First-principles data

Ni₃IrCo₄ in C222
functional: LDA
density of states N(E) averaged over approximately EF ± 0.4 eV: 1.424 states/eV per atom
near-EF spin polarization: -38.32 %
maximum spin magnetic moment on a single atom: 1.697 μ_B

HfV₃S₃Se₅ in Pm, lattice fixed to that of HfPt₃S₃Se₅
functional: HSE06+D3(BJ)
density of states N(E) averaged over approximately EF ± 0.4 eV: 0.295 states/eV per atom
near-EF spin polarization: 38.83 %
maximum spin magnetic moment on a single atom: 1.635 μ_B

Ba2Br5 in Ibam, -2.25% biaxial strain in the (001) plane, other dimensions held
functional: PBEsol
density of states N(E) averaged over approximately EF ± 0.4 eV: 0.208 states/eV per atom
E_strained − E_unstrained: 6.947 meV per atom
half-trace of the in-plane stress tensor (compression negative): -1.687 GPa

HfTa₂Ti₃N₆ in P6̄m2
functional: r2SCAN+SOC
density of states N(E) averaged over approximately EF ± 0.4 eV: 0.378 states/eV per atom

ZnZr₃O in Pm3̄m
functional: r2SCAN
density of states N(E) averaged over approximately EF ± 0.4 eV: 0.899 states/eV per atom
highest phonon frequency at q = 0 for the cell used in the calculation: 510.4 cm-1

HfZr2O3 in P-62c
functional: r2SCAN
density of states N(E) averaged over approximately EF ± 0.4 eV: 0.041 states/eV per atom
highest phonon frequency at q = 0 for the cell used in the calculation: 551.2 cm-1
ΔE_mix vs. P6̄2m ZrO and P6̄2m HfO: 8.239 meV per atom

Sc6BiSb2S3 in C2/m
functional: AM05
density of states N(E) averaged over approximately EF ± 0.4 eV: 0.505 states/eV per atom
ΔE_mix vs. R3̄m Sc₂BiS and R3̄m Sc₂SbS: 2.691 meV per atom

Mo₈Si₃Ge in P422
functional: r2SCAN
density of states N(E) averaged over approximately EF ± 0.4 eV: 0.720 states/eV per atom
highest phonon frequency at q = 0 for the cell used in the calculation: 471.5 cm-1
ΔE_mix vs. I4/mcm Mo₂Si and I4/mcm Mo₂Ge: 5.643 meV per atom

MnGa4 in Im-3m, at 4 GPa
functional: LDA
density of states N(E) averaged over approximately EF ± 0.4 eV: 0.495 states/eV per atom
maximum spin magnetic moment on a single atom: 0.632 μ_B
measured: MnGa4 (cubic PtHg4 type, Im-3m) at ambient pressure: ordered moment = 0.8 μB (for Mn, 1.5 K, neutron powder diffraction)

Ta₂VAlN₂ in P4/nmm
functional: LDA
density of states N(E) averaged over approximately EF ± 0.4 eV: 0.418 states/eV per atom

SrLi in P4/mmm
functional: WC
density of states N(E) averaged over approximately EF ± 0.4 eV: 0.950 states/eV per atom

YMn₂Sn₂ in Fmmm
functional: AM05
density of states N(E) averaged over approximately EF ± 0.4 eV: 0.873 states/eV per atom
near-EF spin polarization: -38.28 %
maximum spin magnetic moment on a single atom: 3.467 μ_B

PdNb₂S₄Se₂ in C2/m
functional: rVV10
density of states N(E) averaged over approximately EF ± 0.4 eV: 0.187 states/eV per atom
highest phonon frequency at q = 0 for the cell used in the calculation: 357.1 cm-1

VMoP₂ in Pmm2, 3/3 superlattice
functional: HSE06
density of states N(E) averaged over approximately EF ± 0.4 eV: 0.412 states/eV per atom

Ta₂WSnTe₈ in P3m1
functional: LDA
density of states N(E) averaged over approximately EF ± 0.4 eV: 0.573 states/eV per atom

CSi5 in C2/m
functional: revTPSS
density of states N(E) averaged over approximately EF ± 0.4 eV: 0.077 states/eV per atom

TiNbRu4Rh2Al4 in C2/m
functional: MS-PBEl
density of states N(E) averaged over approximately EF ± 0.4 eV: 0.276 states/eV per atom
ΔE_mix vs. Cmmm TiRu₂RhAl₂ and Cmmm NbRu₂RhAl₂: -10.22 meV per atom

BaCa₃Zn₄Ge₄ in C2/m
functional: PBEsol
density of states N(E) averaged over approximately EF ± 0.4 eV: 0.257 states/eV per atom

InBiSe₄ in P2/c
functional: r2SCAN
density of states N(E) averaged over approximately EF ± 0.4 eV: 0.095 states/eV per atom

HfTaGe in P4/nmm
functional: r2SCAN+SOC
density of states N(E) averaged over approximately EF ± 0.4 eV: 0.371 states/eV per atom

TiO (titanium(II) oxide) in P6̄m2
functional: PBEsol
density of states N(E) averaged over approximately EF ± 0.4 eV: 0.098 states/eV per atom

W₄GeSi₇ in Pmm2
functional: PBEsol
density of states N(E) averaged over approximately EF ± 0.4 eV: 0.141 states/eV per atom
GH: 193.2 GPa
E_Hill: 451.6 GPa
νH: 0.169
longitudinal wave speed cL in a polycrystal: 6.873 km/s
speed of sound (shear waves, polycrystal): 4.340 km/s

TaV₄ in I4/m
functional: r2SCAN+SOC
density of states N(E) averaged over approximately EF ± 0.4 eV: 1.499 states/eV per atom

Pd2Si in I4/mmm
functional: vdW-DF-cx
density of states N(E) averaged over approximately EF ± 0.4 eV: 0.461 states/eV per atom

TiMnIr8 in P4/m
functional: AM05
density of states N(E) averaged over approximately EF ± 0.4 eV: 0.814 states/eV per atom
near-EF spin polarization: 8.21 %
maximum spin magnetic moment on a single atom: 2.897 μ_B

ZrTiTe₄ in P2/m
functional: HSE06+D3(BJ)
density of states N(E) averaged over approximately EF ± 0.4 eV: 0.273 states/eV per atom

Ni₆Au₃Zn₂Cu in C2/m
functional: mBEEF
density of states N(E) averaged over approximately EF ± 0.4 eV: 0.610 states/eV per atom
near-EF spin polarization: -57.25 %
maximum spin magnetic moment on a single atom: 0.720 μ_B

Ti₃Zn₂Al in P2/m
functional: r2SCAN
density of states N(E) averaged over approximately EF ± 0.4 eV: 0.879 states/eV per atom
highest phonon frequency at q = 0 for the cell used in the calculation: 353.3 cm-1

Ni4MnCu3 in Fmm2
functional: PBEsol
density of states N(E) averaged over approximately EF ± 0.4 eV: 1.072 states/eV per atom
near-EF spin polarization: -16.34 %
GH: 80.54 GPa
E_Hill: 211.9 GPa
highest phonon frequency at q = 0 for the cell used in the calculation: 290.4 cm-1
maximum spin magnetic moment on a single atom: 3.237 μ_B

Pt₅Se₆Te₄ in P3m1, pressure: 0.5 GPa
functional: optB88-vdW
density of states N(E) averaged over approximately EF ± 0.4 eV: 0.334 states/eV per atom

CoPtCu₁₀ in C2/m, pressure: 6 GPa
functional: HSE06
density of states N(E) averaged over approximately EF ± 0.4 eV: 0.227 states/eV per atom
near-EF spin polarization: -4.90 %
maximum spin magnetic moment on a single atom: 1.996 μ_B

Lu3ScB8 in P6/mmm, -1% biaxial strain in the (11-20) plane
functional: PBEsol
density of states N(E) averaged over approximately EF ± 0.4 eV: 0.285 states/eV per atom
E_strained − E_unstrained: 3.303 meV per atom
half-trace of the in-plane stress tensor (compression negative): -5.038 GPa